Computed values

According to PBE+D3(BJ), MoSSe (P$\bar{6}$m2, no. 187) (shear strain of +6.75% between the [11$\bar{2}$0] and [1$\bar{1}$00] directions) has a mean nearest-neighbor separation of 2.440 Å, a shortest Se nearest-neighbour distance of 2.492 Å and a largest Se–ligand distance in the first coordination shell of 2.537 Å.
At the MACE-MPA-0 (machine-learned potential) level, SnGeSiO$_{6}$ (P2, no. 3) (remark: without LO-TO splitting) shows an ω$_{max}$(Γ) of 1029 cm^-1.
According to DFT-PBEsol, LiBaBi (P-6m2) has a single-crystal elastic constant C33 of 58.02 GPa, a single-crystal elastic constant C44 of 15.34 GPa, a VRH Poisson's ratio of 0.219, a v$_{L}$ (polycrystal) of 3.033 km/s, a S-wave velocity of the polycrystalline material of 1.819 km/s and a Debye temperature from elastic constants of 187.5 K.
At the DFT-PBEsol level, ordered Ge$_{0.5}$Sn$_{0.25}$Si$_{0.25}$O$_{2}$ (Immm, no. 71) (under biaxial strain of -1.6% in the (010) plane) shows a largest Sn–ligand distance in the first coordination shell of 2.015 Å and an ε$_{⊥}$ (normal to the (010) plane) of 0.641 %.
According to DFT-PBE, In$_{2}$GaN$_{2}$As (P3m1, no. 156) (uniaxial strain ε = +1% along [0001]) has an a-axis length of 3.694 Å, a unit-cell edge length c of 18.72 Å, a ρ of 6.037 g cm⁻³, a mean nearest-neighbor separation of 2.207 Å, a shortest Ga nearest-neighbour distance of 1.958 Å and a largest Ga–ligand distance in the first coordination shell of 2.199 Å.
At the DFT-PBE level, titanium vanadium oxide (TiV$_{3}$O$_{6}$) (R3, no. 146) shows a DOS at the Fermi level of 0.619 states/eV per atom, a near-E$_{F}$ spin polarization of 33.12 % and a largest local spin magnetic moment μ$_{spin}$ of 1.563 μB.
According to DFT-PBEsol, ordered Ga$_{0.4}$Al$_{0.6}$P$_{0.4}$As$_{0.6}$ (Imm2, no. 44) has an atomic volume of 21.8 Å3/atom.
According to HSE06@PBE, MoSTe (R3m, no. 160) ((0001) in-plane biaxial strain of -2.4%, no out-of-plane cell relaxation) has a calculated bandgap of 0.91 eV.
According to DFT (LDA), HgMnSeTe (R$\bar{3}$m, no. 166) has a formation energy of -0.13 eV per atom.
According to DFT (LDA), ordered In$_{0.5}$Al$_{0.5}$Sb (P$\bar{4}$m2, no. 115) has a calculated bandgap of 0.56 eV.
At the PET-OMat-S (machine-learned potential) level, tetragonal PbTiO3 (P4mm) (-0.8% uniaxial strain along [110]) (remark: doubtful: it relaxed to a cell whose proportions differ from the given one's by over 8%) shows an atomic volume of 14.0 Å3/atom. Experiment gives unstrained PbTiO3 (P4mm) a volume of 12.62 Å³/atom (298 K, diffraction).
At the DFT-PBEsol level, SnGeSiN$_{4}$ (Pm, no. 6) (under biaxial strain of -1.2% in the (100) plane) shows an a-axis length of 8.149 Å, a b-axis length of 3.080 Å, a unit-cell edge length c of 8.042 Å, a ρ of 5.128 g cm⁻³, a mean nearest-neighbor separation of 1.809 Å and a shortest Si nearest-neighbour distance of 1.715 Å.
At the DFT-PBEsol level, ordered Ba$_{0.5}$Sr$_{0.5}$TiO$_{3}$ (Fm$\bar{3}$m, no. 225) shows a calculated direct gap E$_{g}$,dir of 1.767 eV. As measured, Ba0.5Sr0.5TiO3 (alloy, Pm-3m) has a smallest direct gap of 3.96 eV (film, optical transmittance).
At the DFT-r2SCAN level, copper scandium aluminum oxide (Cu$_{2}$ScAlO$_{4}$) (C2/m, no. 12) shows a calculated direct gap E$_{g}$,dir of 2.344 eV.
At the DFT-HSE06 level, Li2HfTeO6 (R3) shows a calculated direct gap E$_{g}$,dir of 5.356 eV.
According to MS2, Ca6CN2Te (P4/mmm) (remark: doubtful: it includes the strain energy of another functional's geometry) has a formation energy of -0.59 eV per atom.
According to DFT-PBE, AgAuBr2 (P3m1) has a calculated direct gap E$_{g}$,dir of 0.333 eV.
At the DFT-PBEsol level, Fe2CoPdNi4 (Pmmm) (-2.25% uniaxial strain along [010]) shows a calculated bandgap of 0.00 eV.
At the rev-vdW-DF2 level, tantalum tin platinum sulfide (TaSnPtS$_{6}$) (P3m1, no. 156) (at p = 3 GPa) shows an a-axis length of 3.510 Å, a unit-cell edge length c of 16.07 Å, a ρ of 6.653 g cm⁻³, a mean nearest-neighbor separation of 2.473 Å, a shortest Sn nearest-neighbour distance of 2.540 Å and a largest Sn–ligand distance in the first coordination shell of 2.542 Å.
At the GW (G0W0@PBE) level, ordered AlP$_{0.5}$As$_{0.5}$ (R3m, no. 160) (under biaxial strain of -1% in the (0001) plane) shows a calculated bandgap of 1.97 eV.
At the WC level, L12 FePd$_{3}$ (Pm$\bar{3}$m, no. 221) shows a mean density of states in a window of roughly ±0.2 eV centred on E$_{F}$ of 0.850 states/eV per atom, an average Fermi velocity of 3.107 10⁵ m/s, a near-E$_{F}$ spin polarization of -44.68 % and a largest local spin magnetic moment μ$_{spin}$ of 3.340 μB. In experiments on it, the ordered moment is 2.86 μB (for Fe, ordered alloy, neutron diffraction).
At the PET-OMAD-S (machine-learned potential) level, Ge3Si3N8 (Pm) (+1.6% biaxial strain in the (001) plane) shows a strain energy of 6.749 meV atom⁻¹ and an avg. in-plane stress (+ = tension) of 5.860 GPa.
According to HSE06@PBE, ordered CaSn$_{0.5}$Ge$_{0.5}$F$_{4}$ (P4mm, no. 99) has a calculated bandgap of 4.69 eV.
At the DFT-r2SCAN level, A15 trivanadium silicide shows a ρ of 5.851 g cm⁻³, a mean nearest-neighbor separation of 2.410 Å, an a-axis length of 4.683 Å and a ⟨d⟩ from the Si site to its 12 NNs of 2.618 Å. When it is measured, the density is 5.69 g/cm³ (Cr3Si type) and a = 4.723 Å (X-ray diffraction).